Calculated properties

With PET-OMat-S+D3(BJ) (machine-learned potential), we obtain for HfSiC2 (P3m1) (remark: without LO-TO splitting) a highest optical phonon frequency at Γ of 878 cm-1.

Calculations on ordered FeGa1.5Al1.5 (P2/m) with PBE yield an a of 6.276 Å, a b of 6.481 Å, a lattice parameter c of 6.285 Å, a crystal density of 5.220 g/cm3, an average nearest-neighbour interatomic distance of 2.381 Å and a lattice parameter β (conventional cell) of 90.20 deg.

Calculations on Sc2GeSiO7 (Cm) with MACE-MPA-0+D3(BJ) (machine-learned potential) yield a Hill-averaged shear modulus GH of 59.00 GPa, an E_VRH of 156.2 GPa, a Poisson's ratio (Voigt–Reuss–Hill average) of 0.324, a polycrystalline longitudinal elastic wave velocity vl of 7.757 km s⁻¹, a transverse elastic wave velocity in the polycrystal of 3.958 km s⁻¹ and a Debye characteristic temperature from elastic data of 574.6 K.

With MACE-MPA-0 (machine-learned potential), we obtain for Nb2MoN3 (P-6m2) a V/N of 10.7 Å^3/atom.

Calculations on Ni2In-type Mn2Sn (P63/mmc) (-1% uniaxial strain along [1-100]) with PBE yield a V/N of 15.9 Å^3/atom. Measurements on unstrained Mn2Sn (P63/mmc) find a volume of 15.48 Å³/atom (diffraction).

With PBEsol, we obtain for CaSrZr2O6 (P4/mmm) a V/N of 13.9 Å^3/atom.

With PET-OMat-S (machine-learned potential), we obtain for ZrNbTi2Si4 (Pmm2) (at 10 GPa) a V/N of 14.9 Å^3/atom.

Calculations on CuNbO3 (R-3c) with PBE yield a Hill-averaged shear modulus GH of 52.31 GPa, an E_VRH of 144.8 GPa, a C11 of 321.8 GPa, a C12 of 179.7 GPa, a C13 of 154.7 GPa and a C33 of 264.5 GPa.

With HSE06, we obtain for 3C-silicon carbide a calculated smallest valence-to-conduction band gap at the same k-point of 5.854 eV. As measured, it has a smallest direct gap of 6.0 eV (cubic, 300 K).

With r2SCAN, we obtain for WAlN2 (P3m1) (-1.2% isotropic strain within the (0001) plane) a (0001) out-of-plane strain of 0.630 %.

With PBE, we obtain for molybdenum phosphide (P63/mmc) a formation energy from the elements of -0.63 eV per atom.

Calculations on BFN (P4/mmm) (+3% isotropic strain within the (001) plane) with revTPSS (remark: not the ground state) yield an average DOS within approximately ±0.2 eV of the Fermi level of 0.223 states/eV per atom, a DOS spin polarization near EF of -29.82 % and a highest spin moment of any atom of 3.678 μB.